1. MnCoGe (P63/mmc, hexagonal), +2% biaxial strain in the (0001) plane: GGA-PBEsol average DOS within approximately ±0.2 eV of the Fermi level 0.773 states/eV per atom, spin polarization near the Fermi level -7.58 %, largest local magnetic moment (spin contribution) 2.591 Bohr magnetons, energy difference ΔE with respect to the unstrained lattice 12.80 meV atom⁻¹, mean in-plane stress σ_∥ (positive = tensile) 8.633 GPa; vs lab value: MnCoGe (hexagonal Ni2In-type, P63/mmc): ordered moment 2.4 μB (for Mn, NMR)
2. PtCuAl3 (I4mm, tetragonal), on the lattice of NiCuAl3: GGA-PBE average DOS within approximately ±0.2 eV of the Fermi level 0.305 states/eV per atom